Relaxed structures from a DFT study of Be on Si's site in ZrSiO4 (I41/amd)

They can include metastable forms and reference structures, such as a clean host or a free molecule. Learned potentials proposed many of the starting structures, and made any amorphous part.

A periodic cell (BeO64Si15Zr16, charge -2), relaxed in r2SCAN with forces of up to 0.17 eV/Å left:
96
Lattice="6.6226 -6.6226 5.988 6.6226 6.6226 5.988 -6.6226 -6.6226 5.988" pbc="T T T"
O -1.228 -1.662 2.681
O 1.228 -1.661 2.682
Si 0 -1.662 3.738
Zr 3.21 1.655 3.739
O 3.308 -2.877 4.17
O 3.31 -0.446 4.167
O 0 -2.886 4.808
O 0 -0.466 4.829
Zr 0 -4.967 5.239
Si 3.31 -1.658 5.241
O -4.502 -4.967 5.651
O -2.081 -4.968 5.673
O 2.082 -4.968 5.672
O 4.503 -4.966 5.65
O 2.082 1.655 5.687
O 4.528 1.655 5.669
O 2.089 -1.66 6.31
O 4.524 -1.659 6.313
Si -3.306 -4.968 6.742
Si 3.307 -4.967 6.741
Zr 6.623 -1.758 6.741
Zr -0.001 -1.639 6.739
Si 3.314 1.655 6.736
Zr 6.624 5.069 6.742
O 6.624 -6.193 7.139
O 6.624 -3.743 7.144
O 0.001 -6.189 7.164
O 0.001 -3.746 7.163
O 6.623 0.426 7.167
O 6.623 2.883 7.166
O -3.307 -6.196 7.799
O 3.307 -6.195 7.798
O -3.307 -3.74 7.799
O 3.307 -3.74 7.799
O 3.314 0.432 7.809
O 3.313 2.877 7.809
Zr -3.317 -8.275 8.23
Zr 3.318 -8.274 8.236
Si 0.001 -4.967 8.246
Be 6.625 -4.959 8.231
Zr 3.317 -1.662 8.233
Si 6.623 1.655 8.223
O -1.222 -8.277 8.66
O 1.223 -8.277 8.659
O -1.223 -1.659 8.658
O 1.224 -1.659 8.658
O 5.396 -1.652 8.67
O 7.85 -1.652 8.67
O -1.23 -4.968 9.301
O 1.231 -4.968 9.301
O 5.398 -4.965 9.324
O 7.848 -4.965 9.325
O 5.4 1.655 9.305
O 7.845 1.655 9.305
Si 0.001 -8.277 9.732
Zr 3.416 -4.967 9.729
Si 0 -1.66 9.73
Si 6.623 -1.651 9.728
Zr 3.295 1.656 9.729
Zr 9.95 1.656 9.728
O 3.315 -9.501 10.158
O 3.314 -7.067 10.155
O 3.314 -2.866 10.154
O 9.931 -2.867 10.155
O 3.316 -0.434 10.158
O 9.93 -0.434 10.158
O 0 -9.509 10.782
O 0 -7.063 10.799
O 0 -2.872 10.798
O 6.623 -2.847 10.817
O 0 -0.428 10.778
O 6.623 -0.426 10.796
Zr 6.62 -4.969 11.091
Si 3.313 -8.281 11.228
Zr 0.001 -4.967 11.227
Si 3.314 -1.654 11.228
Si 9.932 -1.654 11.228
Zr 0.001 -11.592 11.364
O 2.095 -4.968 11.657
O 4.54 -4.967 11.677
O 2.1 -8.282 12.3
O 4.533 -8.283 12.298
O 2.1 -1.654 12.3
O 4.535 -1.652 12.298
O 8.712 -1.652 12.299
O 11.145 -1.654 12.301
Si 3.309 -4.967 12.725
Zr 6.622 -1.672 12.727
O 6.624 -6.199 13.16
O 6.624 -3.736 13.16
O 3.308 -6.19 13.797
O 3.309 -3.745 13.798
Zr 3.307 -8.283 14.22
Si 6.623 -4.968 14.221
O 5.392 -4.968 15.285
O 7.854 -4.968 15.284

A periodic cell (BeO64Si15Zr16, atomic moments summing to 1.7 μB), relaxed in r2SCAN with forces of up to 0.13 eV/Å left:
96
Lattice="6.6226 -6.6226 5.988 6.6226 6.6226 5.988 -6.6226 -6.6226 5.988" pbc="T T T"
O -1.225 -1.672 2.665
O 1.221 -1.667 2.666
Si -0.004 -1.656 3.73
Zr 3.302 1.652 3.741
O 3.314 -2.882 4.169
O 3.305 -0.441 4.169
O 0.001 -2.868 4.812
O -0.016 -0.422 4.785
Zr 0.001 -4.967 5.24
Si 3.307 -1.661 5.239
O -4.542 -4.957 5.692
O -2.097 -4.967 5.667
O 2.1 -4.966 5.668
O 4.546 -4.985 5.694
O 2.087 1.659 5.667
O 4.528 1.655 5.666
O 2.086 -1.655 6.31
O 4.526 -1.663 6.311
Si -3.309 -4.964 6.749
Si 3.312 -4.972 6.75
Zr -0.003 -1.65 6.739
Zr 6.62 -1.668 6.739
Si 3.31 1.657 6.736
Zr 6.625 4.965 6.737
O 0.001 -6.187 7.16
O 6.636 -6.197 7.191
O 0 -3.746 7.16
O 6.608 -3.739 7.184
O 6.622 0.435 7.16
O 6.625 2.871 7.161
O -3.299 -6.19 7.812
O 3.296 -6.193 7.815
O -3.295 -3.742 7.813
O 3.301 -3.747 7.815
O 3.31 0.435 7.808
O 3.312 2.876 7.809
Zr -3.31 -8.279 8.235
Zr 3.313 -8.278 8.233
Si -0.002 -4.967 8.235
Be 6.626 -4.959 8.232
Zr 3.312 -1.655 8.233
Si 6.624 1.652 8.232
O -1.219 -8.28 8.659
O 1.222 -8.278 8.659
O -1.22 -1.654 8.66
O 1.22 -1.654 8.662
O 5.4 -1.643 8.656
O 7.849 -1.639 8.655
O -1.219 -4.969 9.307
O 1.216 -4.966 9.307
O 5.393 -4.954 9.277
O 7.85 -4.982 9.281
O 5.404 1.655 9.308
O 7.843 1.654 9.308
Si 0.002 -8.28 9.731
Zr 3.308 -4.965 9.731
Si -0.001 -1.652 9.734
Si 6.627 -1.654 9.718
Zr 3.307 1.658 9.73
Zr 9.94 1.652 9.73
O 3.31 -9.501 10.157
O 3.32 -7.059 10.158
O 3.319 -2.873 10.157
O 9.928 -2.875 10.158
O 3.31 -0.431 10.158
O 9.937 -0.434 10.158
O 0.004 -9.503 10.799
O 0 -7.063 10.802
O 0 -2.873 10.802
O 6.634 -2.888 10.774
O -0.004 -0.43 10.805
O 6.623 -0.444 10.802
Si 3.315 -8.281 11.228
Zr -0.003 -4.97 11.229
Zr 6.628 -4.966 11.184
Si 3.317 -1.652 11.228
Si 9.932 -1.654 11.227
Zr 0.002 -11.585 11.274
O 2.094 -4.968 11.654
O 4.537 -4.971 11.651
O 2.093 -8.285 12.297
O 4.535 -8.277 12.298
O 4.537 -1.659 12.298
O 8.712 -1.659 12.298
O 2.096 -1.65 12.298
O 11.154 -1.649 12.298
Si 3.315 -4.969 12.723
Zr 6.626 -1.66 12.726
O 6.625 -6.189 13.149
O 6.624 -3.744 13.149
O 3.313 -6.188 13.796
O 3.313 -3.748 13.794
Zr 3.309 -8.281 14.222
Si 6.624 -4.967 14.222
O 5.401 -4.966 15.295
O 7.846 -4.967 15.296

A periodic cell (BeO64Si15Zr16, charge +2, atomic moments summing to 1.7 μB), relaxed in r2SCAN with forces of up to 0.63 eV/Å left:
96
Lattice="6.6226 -6.6226 5.988 6.6226 6.6226 5.988 -6.6226 -6.6226 5.988" pbc="T T T"
O -1.197 -1.594 2.626
O 1.198 -1.594 2.626
Si 0.001 -1.634 3.731
Zr 3.291 1.656 3.771
O 3.3 -2.879 4.17
O 3.315 -0.44 4.173
O 0.001 -2.876 4.777
O 0.001 -0.444 4.827
Zr 0.001 -4.967 5.248
Si 3.317 -1.662 5.242
O -4.56 -4.967 5.632
O 4.561 -4.966 5.632
O -2.107 -4.966 5.671
O 2.108 -4.967 5.671
O 2.112 1.656 5.724
O 4.558 1.656 5.669
O 2.103 -1.661 6.322
O 4.55 -1.667 6.303
Si -3.345 -4.967 6.729
Si 3.346 -4.967 6.729
Zr 0.001 -1.665 6.725
Zr 6.623 -1.517 6.735
Zr 6.623 4.831 6.732
Si 3.35 1.656 6.755
O 0.001 -6.189 7.146
O 0.002 -3.745 7.146
O 6.621 -5.679 7.161
O 6.624 -4.268 7.164
O 6.623 0.454 7.155
O 6.624 2.86 7.157
O -3.356 -6.187 7.801
O 3.356 -6.187 7.801
O -3.357 -3.747 7.801
O 3.356 -3.747 7.801
O 3.36 0.431 7.821
O 3.361 2.881 7.822
Zr -3.307 -8.275 8.237
Zr 3.308 -8.275 8.235
Si 0 -4.967 8.217
Zr 3.308 -1.658 8.238
Si 6.623 1.656 8.251
Be 6.622 -4.965 8.639
O 5.425 -1.716 8.614
O 7.821 -1.717 8.613
O -1.221 -8.296 8.672
O 1.222 -8.295 8.674
O -1.22 -1.639 8.672
O 1.221 -1.639 8.672
O -1.221 -4.967 9.283
O 1.221 -4.967 9.284
O 5.408 1.656 9.31
O 7.838 1.656 9.31
O 5.377 -4.967 9.449
O 7.868 -4.969 9.449
Si 0 -8.287 9.738
Si 6.623 -1.676 9.719
Si 0 -1.648 9.738
Zr 3.335 1.655 9.726
Zr 9.912 1.655 9.726
Zr 3.331 -4.966 9.76
O 3.324 -9.501 10.157
O 3.309 -7.064 10.161
O 3.309 -2.87 10.161
O 9.937 -2.869 10.161
O 3.324 -0.432 10.158
O 9.923 -0.432 10.158
O -0.001 -7.052 10.797
O 0 -2.883 10.796
O 6.623 -2.867 10.813
O 6.624 -0.435 10.766
O -0.001 -9.483 10.858
O 0 -0.452 10.856
Zr 0 -11.591 11.013
Si 3.307 -8.284 11.231
Zr 0 -4.966 11.165
Si 3.307 -1.649 11.23
Si 9.94 -1.649 11.231
Zr 6.622 -4.966 11.252
O 2.064 -4.967 11.657
O 4.511 -4.967 11.712
O 2.072 -8.29 12.29
O 4.521 -8.284 12.31
O 4.521 -1.651 12.31
O 8.725 -1.651 12.31
O 2.073 -1.644 12.29
O 11.175 -1.643 12.291
Si 3.273 -4.967 12.744
Zr 6.623 -1.646 12.714
O 6.624 -6.204 13.131
O 6.624 -3.728 13.132
O 3.262 -6.192 13.81
O 3.262 -3.742 13.81
Zr 3.315 -8.28 14.225
Si 6.624 -4.966 14.157
O 5.406 -4.967 15.235
O 7.84 -4.966 15.235

A periodic cell (BeO64Si15Zr16, charge -1, atomic moments summing to 0.8 μB), relaxed in r2SCAN with forces of up to 0.26 eV/Å left:
96
Lattice="6.6226 -6.6226 5.988 6.6226 6.6226 5.988 -6.6226 -6.6226 5.988" pbc="T T T"
O -1.226 -1.665 2.671
O 1.227 -1.664 2.671
Si 0 -1.658 3.732
Zr 3.253 1.657 3.74
O 3.31 -2.877 4.168
O 3.306 -0.438 4.166
O 0.001 -2.878 4.807
O 0 -0.448 4.811
Zr 0.001 -4.966 5.238
Si 3.309 -1.656 5.237
O -4.517 -4.964 5.665
O -2.087 -4.965 5.668
O 2.089 -4.966 5.668
O 4.519 -4.963 5.666
O 2.085 1.657 5.673
O 4.528 1.658 5.664
O 2.089 -1.655 6.307
O 4.526 -1.661 6.31
Si -3.306 -4.965 6.743
Si 3.308 -4.965 6.744
Zr 6.624 -1.708 6.735
Zr 0 -1.643 6.737
Si 3.311 1.657 6.734
Zr 6.623 5.025 6.734
O 0 -6.187 7.16
O 6.624 -6.183 7.161
O 6.624 -3.751 7.166
O 0 -3.744 7.161
O 6.624 0.431 7.16
O 6.624 2.885 7.161
O -3.301 -6.192 7.803
O 3.302 -6.193 7.804
O -3.3 -3.739 7.804
O 3.301 -3.739 7.805
O 3.312 0.434 7.805
O 3.312 2.879 7.807
Zr -3.311 -8.275 8.233
Zr 3.311 -8.276 8.231
Si 0 -4.966 8.24
Be 6.627 -4.971 8.236
Zr 3.312 -1.655 8.233
Si 6.623 1.658 8.223
O -1.222 -8.277 8.657
O 1.222 -8.276 8.657
O -1.222 -1.654 8.658
O 1.223 -1.655 8.657
O 5.396 -1.644 8.66
O 7.85 -1.643 8.66
O -1.227 -4.965 9.303
O 1.227 -4.965 9.303
O 5.409 -4.968 9.299
O 7.838 -4.967 9.299
O 5.402 1.657 9.303
O 7.844 1.657 9.303
Si 0 -8.278 9.73
Zr 3.369 -4.966 9.728
Si 0 -1.654 9.729
Si 6.623 -1.65 9.721
Zr 3.301 1.657 9.727
Zr 9.945 1.657 9.727
O 3.313 -9.499 10.156
O 3.318 -7.062 10.154
O 3.318 -2.869 10.153
O 9.928 -2.869 10.153
O 3.313 -0.431 10.157
O 9.934 -0.431 10.157
O 0 -9.504 10.79
O 0 -7.061 10.8
O 0 -2.871 10.798
O 6.623 -2.861 10.798
O 0 -0.427 10.79
O 6.623 -0.431 10.796
Zr 6.624 -4.965 11.132
Si 3.314 -8.279 11.226
Zr 0 -4.965 11.227
Si 3.314 -1.652 11.226
Si 9.932 -1.652 11.226
Zr 0.001 -11.588 11.321
O 2.096 -4.965 11.652
O 4.539 -4.965 11.662
O 2.097 -8.283 12.298
O 4.535 -8.278 12.296
O 2.097 -1.65 12.299
O 4.535 -1.654 12.296
O 8.712 -1.653 12.295
O 11.149 -1.65 12.298
Si 3.312 -4.966 12.722
Zr 6.623 -1.665 12.724
O 6.624 -6.192 13.151
O 6.624 -3.739 13.152
O 3.31 -6.188 13.794
O 3.31 -3.744 13.795
Zr 3.311 -8.279 14.22
Si 6.623 -4.966 14.221
O 5.395 -4.966 15.288
O 7.851 -4.966 15.289

A periodic cell (BeO64Si15Zr16, charge +1, atomic moments summing to 0.9 μB), relaxed in r2SCAN with forces of up to 0.46 eV/Å left:
96
Lattice="6.6226 -6.6226 5.988 6.6226 6.6226 5.988 -6.6226 -6.6226 5.988" pbc="T T T"
O -1.198 -1.599 2.626
O 1.199 -1.599 2.627
Si 0 -1.634 3.732
Zr 3.279 1.656 3.768
O 3.297 -2.874 4.168
O 3.315 -0.442 4.17
O 0 -2.876 4.779
O 0 -0.445 4.826
Zr 0 -4.967 5.242
Si 3.313 -1.659 5.244
O -4.542 -4.968 5.629
O 4.543 -4.967 5.628
O -2.101 -4.966 5.67
O 2.102 -4.967 5.669
O 2.106 1.656 5.719
O 4.557 1.656 5.669
O 2.098 -1.658 6.322
O 4.549 -1.667 6.303
Si -3.335 -4.967 6.734
Si 3.336 -4.967 6.733
Zr -0.001 -1.654 6.729
Zr 6.623 -1.533 6.732
Zr 6.624 4.846 6.733
Si 3.344 1.656 6.751
O 0.001 -6.189 7.147
O 0.001 -3.744 7.146
O 6.623 -5.701 7.15
O 6.626 -4.247 7.152
O 6.623 0.45 7.155
O 6.623 2.863 7.155
O -3.341 -6.188 7.803
O 3.341 -6.188 7.803
O -3.342 -3.745 7.803
O 3.342 -3.746 7.803
O 3.357 0.431 7.821
O 3.357 2.881 7.82
Zr -3.302 -8.272 8.234
Zr 3.303 -8.271 8.239
Si 0 -4.966 8.22
Zr 3.301 -1.663 8.236
Si 6.623 1.657 8.247
Be 6.624 -4.966 8.606
O 5.425 -1.712 8.614
O 7.821 -1.712 8.614
O -1.219 -8.296 8.674
O 1.219 -8.295 8.673
O -1.219 -1.639 8.672
O 1.219 -1.638 8.672
O -1.22 -4.967 9.288
O 1.221 -4.966 9.288
O 5.406 1.656 9.306
O 7.84 1.656 9.306
O 5.385 -4.967 9.43
O 7.861 -4.969 9.432
Si 0 -8.287 9.742
Si 6.623 -1.676 9.721
Si 0 -1.648 9.74
Zr 3.333 1.657 9.728
Zr 9.912 1.656 9.726
Zr 3.344 -4.966 9.757
O 3.326 -9.498 10.156
O 3.308 -7.063 10.158
O 3.309 -2.869 10.157
O 9.936 -2.869 10.158
O 3.327 -0.436 10.155
O 9.919 -0.435 10.156
O 0 -7.052 10.8
O 0 -2.881 10.799
O 6.623 -2.866 10.814
O 6.624 -0.434 10.767
O 0 -9.479 10.864
O -0.001 -0.456 10.862
Zr 0.001 -11.591 11.056
Si 3.31 -8.281 11.23
Zr 0 -4.965 11.17
Zr 6.622 -4.968 11.246
Si 3.311 -1.652 11.23
Si 9.936 -1.652 11.231
O 2.066 -4.967 11.657
O 4.516 -4.966 11.707
O 2.075 -8.29 12.291
O 4.524 -8.281 12.309
O 4.525 -1.653 12.309
O 8.722 -1.653 12.311
O 2.075 -1.643 12.29
O 11.171 -1.643 12.291
Si 3.279 -4.967 12.739
Zr 6.622 -1.655 12.717
O 6.623 -6.201 13.141
O 6.624 -3.732 13.141
O 3.265 -6.192 13.809
O 3.266 -3.742 13.809
Zr 3.322 -8.284 14.224
Si 6.623 -4.967 14.172
O 5.403 -4.966 15.248
O 7.843 -4.966 15.248

A periodic cell (BeO64Si15Zr16, charge +1, atomic moments summing to 2.5 μB), relaxed in r2SCAN with forces of up to 0.30 eV/Å left:
96
Lattice="6.6226 -6.6226 5.988 6.6226 6.6226 5.988 -6.6226 -6.6226 5.988" pbc="T T T"
O -1.223 -1.661 2.647
O 1.217 -1.653 2.645
Si -0.003 -1.635 3.717
Zr 3.321 1.656 3.741
O 3.317 -2.884 4.171
O 3.297 -0.44 4.168
O -0.016 -0.364 4.733
O 0.004 -2.834 4.814
Zr 0.009 -4.955 5.239
Si 3.307 -1.661 5.241
O -4.549 -5 5.706
O -2.099 -4.959 5.659
O 2.122 -4.96 5.666
O 4.584 -4.995 5.73
O 2.086 1.656 5.665
O 4.527 1.652 5.665
O 4.525 -1.668 6.314
O 2.081 -1.649 6.308
Si -3.304 -4.974 6.749
Zr 6.625 -1.681 6.746
Zr 0 -1.649 6.748
Si 3.309 1.654 6.737
Zr 6.622 4.885 6.713
Si 3.326 -4.973 6.758
O -0.001 -6.176 7.154
O 6.619 -6.205 7.205
O 0 -3.742 7.156
O 6.627 -3.739 7.197
O 6.622 0.42 7.165
O 6.621 2.849 7.162
O -3.287 -6.197 7.813
O 3.3 -6.193 7.828
O 3.313 -3.754 7.832
O -3.297 -3.749 7.815
O 3.309 0.437 7.81
O 3.315 2.873 7.807
Zr -3.303 -8.282 8.233
Zr 3.303 -8.288 8.234
Si -0.016 -4.961 8.228
Be 6.638 -4.944 8.224
Zr 3.312 -1.649 8.234
Si 6.627 1.631 8.24
O -1.218 -8.276 8.658
O 1.219 -8.272 8.66
O -1.218 -1.652 8.66
O 1.22 -1.657 8.662
O 5.393 -1.63 8.661
O 7.847 -1.635 8.66
O -1.226 -4.97 9.305
O 1.199 -4.971 9.308
O 5.39 -4.972 9.256
O 7.849 -4.964 9.261
O 5.411 1.653 9.314
O 7.845 1.654 9.314
Si -0.001 -8.279 9.731
Zr 3.236 -4.969 9.749
Si 0 -1.652 9.736
Si 6.619 -1.643 9.719
Zr 3.319 1.651 9.726
Zr 9.94 1.653 9.724
O 3.308 -9.504 10.158
O 3.326 -7.059 10.159
O 3.321 -2.879 10.159
O 9.924 -2.874 10.155
O 3.31 -0.434 10.157
O 9.939 -0.429 10.158
O 0 -9.507 10.795
O -0.002 -7.065 10.805
O -0.002 -2.889 10.798
O 6.601 -2.892 10.76
O 0.002 -0.44 10.818
O 6.628 -0.441 10.814
Zr 0.02 -11.569 11.232
Si 3.317 -8.283 11.23
Zr -0.017 -4.995 11.232
Zr 6.635 -4.935 11.238
Si 3.316 -1.654 11.227
Si 9.929 -1.653 11.225
O 4.53 -4.964 11.64
O 2.084 -4.971 11.656
O 2.098 -8.288 12.302
O 4.543 -8.272 12.296
O 4.536 -1.66 12.299
O 8.708 -1.662 12.297
O 2.09 -1.65 12.296
O 11.153 -1.647 12.296
Si 3.316 -4.968 12.722
Zr 6.62 -1.643 12.732
O 6.627 -6.18 13.145
O 6.627 -3.739 13.151
O 3.317 -6.185 13.796
O 3.31 -3.748 13.794
Zr 3.312 -8.274 14.221
Si 6.626 -4.962 14.225
O 5.406 -4.963 15.299
O 7.85 -4.962 15.296

A periodic cell (BeO168Si41Zr42, charge -2), relaxed in r2SCAN:
252
Lattice="-13.2452 0 5.988 -6.6226 -13.2452 0 3.3113 3.3113 14.9701" pbc="T T T"
O -4.52 -8.278 0.324
Si -3.312 -4.968 0.75
O -6.621 -12.813 1.15
O -6.621 -10.368 1.152
O -9.941 -12.818 1.812
O -3.307 -6.186 1.823
O -3.317 -3.749 1.821
Be -6.622 -11.587 2.246
Si -6.624 -4.985 2.241
Zr -3.306 -1.649 2.243
O -7.85 -8.27 2.679
O -5.393 -8.269 2.679
O -5.405 -1.664 2.665
O -1.229 -1.663 2.677
O -12.016 -11.589 3.318
O -7.847 -11.588 3.341
O -7.843 -4.968 3.319
O -5.405 -4.97 3.32
Zr -9.825 -11.59 3.742
Si -6.622 -8.271 3.737
Zr -9.935 -4.97 3.741
Zr -3.312 -4.968 3.738
Si -6.621 -1.659 3.74
O -9.934 -9.486 4.169
O -9.937 -7.05 4.175
O -3.306 -7.05 4.177
O -9.934 -2.879 4.163
O -3.316 -2.885 4.174
O -3.315 -0.448 4.167
O -13.242 -9.484 4.816
O -6.622 -9.463 4.831
O -13.242 -7.044 4.817
O -6.623 -7.045 4.809
O -6.621 -2.878 4.813
O -0.002 -0.468 4.83
O -6.621 -0.442 4.814
Zr -6.626 -11.588 5.104
Zr -13.217 -11.585 5.225
Si -9.936 -8.274 5.242
Zr -6.623 -4.969 5.24
Si -9.932 -1.659 5.237
Si -3.315 -1.661 5.24
Zr -13.245 -4.937 5.255
O -17.735 -11.589 5.65
O -15.313 -11.589 5.666
O -11.153 -11.589 5.681
O -8.707 -11.59 5.693
O -11.149 -4.964 5.665
O -8.713 -4.963 5.666
O -4.531 -4.969 5.667
O -2.09 -4.97 5.669
O -15.329 -8.27 6.307
O -11.154 -8.274 6.317
O -8.72 -8.269 6.319
O -4.523 -8.27 6.321
O -11.145 -1.657 6.31
O -8.708 -1.663 6.305
O -4.534 -1.66 6.315
O -2.1 -1.665 6.318
Si -16.536 -11.588 6.74
Si -9.934 -11.59 6.744
Zr -13.247 -8.271 6.737
Zr -6.622 -8.294 6.734
Si -9.933 -4.963 6.739
Si -3.311 -4.969 6.738
Zr -6.627 -1.65 6.735
Zr -13.248 -1.543 6.738
O -13.243 -10.363 7.162
O -6.628 -10.353 7.169
O -13.244 -6.18 7.168
O -6.624 -6.188 7.161
O -13.246 -3.737 7.158
O -6.622 -3.747 7.163
O -6.621 0.436 7.16
O -0.004 0.42 7.169
O -16.541 -10.361 7.8
O -9.937 -10.369 7.82
O -9.935 -6.184 7.811
O -3.309 -6.187 7.814
O -3.314 -3.751 7.81
O -9.929 -3.747 7.813
O -9.92 0.429 7.799
O -3.316 0.434 7.819
Si -13.261 -11.586 8.233
Si -6.631 -11.589 8.211
Zr -16.562 -8.286 8.236
Zr -9.933 -8.279 8.235
Zr -3.312 -8.28 8.248
Si -6.624 -4.969 8.232
Si -13.245 -4.949 8.23
Zr -3.314 -1.657 8.235
Zr -9.943 -1.645 8.233
O -14.463 -8.27 8.659
O -12.023 -8.272 8.663
O -7.847 -8.272 8.664
O -5.4 -8.274 8.666
O -12.018 -1.663 8.666
O -7.843 -1.66 8.656
O -5.404 -1.659 8.66
O -1.226 -1.663 8.663
O -18.645 -11.588 9.328
O -14.472 -11.588 9.309
O -12.031 -11.588 9.301
O -14.464 -4.964 9.309
O -12.026 -4.965 9.309
O -7.843 -4.969 9.306
O -5.403 -4.97 9.304
O -1.225 1.654 9.301
O 1.211 1.656 9.298
Zr -16.668 -11.587 9.726
Si -13.246 -8.273 9.731
Si -6.625 -8.277 9.732
Zr -9.936 -4.964 9.73
Zr -3.311 -4.972 9.733
Si -13.247 -1.661 9.723
Si -6.627 -1.658 9.729
Si -0.003 -1.658 9.729
Zr -3.322 1.653 9.731
O -16.554 -9.487 10.158
O -9.933 -9.498 10.159
O -9.932 -7.058 10.159
O -3.307 -7.061 10.163
O -9.931 -2.883 10.163
O -3.314 -2.879 10.156
O -9.933 -0.445 10.156
O -3.315 -0.442 10.159
O -13.243 -9.491 10.806
O -6.628 -9.501 10.797
O -13.245 -7.055 10.806
O -6.626 -7.055 10.8
O -13.247 -2.887 10.796
O -6.626 -2.879 10.801
O -6.623 -0.442 10.805
O -0.004 -0.438 10.801
Zr -13.276 -11.589 11.209
Si -16.553 -8.274 11.232
Si -9.93 -8.278 11.231
Zr -13.246 -4.962 11.228
Zr -6.623 -4.97 11.228
Si -9.933 -1.658 11.229
Si -3.313 -1.661 11.232
Zr -0.009 1.656 11.214
Si -3.305 -8.278 11.254
O -4.531 -4.968 11.643
O -2.09 -4.966 11.642
O -4.543 1.649 11.65
O 2.085 1.654 11.64
O -17.788 -11.588 11.679
O -15.337 -11.587 11.671
O -11.154 -4.97 11.654
O -8.715 -4.967 11.654
O -2.103 1.647 11.651
O -15.333 -8.276 12.307
O -11.153 -8.277 12.299
O -8.712 -8.28 12.303
O -4.544 -8.278 12.293
O -11.148 -1.663 12.306
O -8.713 -1.657 12.303
O -4.535 -1.664 12.299
O -2.091 -1.66 12.299
Zr -13.243 -8.279 12.726
Zr -6.604 -8.28 12.729
Si -9.934 -4.968 12.727
Si -3.31 -4.972 12.719
Zr -6.622 -1.654 12.724
Zr -0.001 -1.656 12.725
Zr -13.247 -1.638 12.719
Si -3.325 1.642 12.724
Si -9.939 1.657 12.73
O -13.248 -10.368 13.15
O -6.635 -10.378 13.14
O -6.631 -6.181 13.145
O -13.244 -3.745 13.148
O -6.625 -3.745 13.146
O -6.629 0.433 13.149
O -0.005 0.433 13.143
O -13.243 -6.187 13.153
O -16.558 -10.369 13.809
O -9.943 -10.379 13.794
O -9.936 -6.188 13.798
O -3.31 -6.197 13.771
O -9.934 -3.749 13.799
O -3.311 -3.748 13.778
O -9.934 0.436 13.806
O -3.319 0.423 13.797
Zr -9.929 -8.285 14.223
Si -13.243 -4.963 14.22
Si -6.626 -4.965 14.221
Zr -9.937 -1.655 14.225
Zr -3.313 -1.687 14.236
Si -6.626 1.655 14.217
Si -0.007 1.652 14.218
Zr -3.304 -8.279 14.357
O -14.462 -8.277 14.65
O -12.025 -8.279 14.645
O -5.434 -8.279 14.631
O -7.847 -1.658 14.648
O -5.41 -1.656 14.644
O -1.218 -1.655 14.645
O -7.853 -8.28 14.653
O -12.024 -1.659 14.651
O -14.464 -4.965 15.292
O -12.024 -4.964 15.294
O -7.85 -4.963 15.288
O -5.413 -4.966 15.293
O -1.231 1.65 15.285
O -7.845 1.656 15.291
O -5.407 1.652 15.291
O 1.206 1.654 15.29
Si -13.24 -8.278 15.721
Si -6.627 -8.279 15.725
Zr -3.31 -5.08 15.722
Zr -9.931 -4.969 15.724
Si -6.626 -1.659 15.719
Zr -3.313 1.645 15.717
Zr -9.942 1.659 15.719
O -9.934 -9.502 16.14
O -9.934 -7.06 16.141
O -9.935 -2.873 16.146
O -3.312 -2.886 16.14
O -9.937 -0.437 16.145
O -3.314 -0.443 16.147
O -16.554 -9.495 16.152
O -13.239 -9.503 16.786
O -13.238 -7.054 16.785
O -6.63 -7.05 16.782
O -13.245 -2.877 16.791
O -6.628 -2.875 16.793
O -6.625 -0.437 16.788
Si -9.919 -8.281 17.22
Zr -13.242 -4.969 17.217
Zr -6.614 -4.976 17.217
Si -9.935 -1.655 17.22
Zr -6.625 1.656 17.212
O -11.15 -4.958 17.642
O -8.714 -4.957 17.639
O -4.531 1.65 17.638
O -8.717 1.653 17.631
O -15.314 -8.279 18.284
O -11.149 -8.278 18.282
O -11.158 -1.654 18.287
O -8.713 -1.65 18.288
Zr -13.246 -8.279 18.72
Si -9.93 -4.953 18.716
Si -9.939 1.659 18.706
O -13.234 -6.178 19.131
O -13.246 -3.745 19.135
O -6.615 2.866 19.129
O -9.94 0.435 19.765
O -9.937 2.884 19.757
Si -13.241 -4.964 20.21
O -12.029 -1.656 20.633
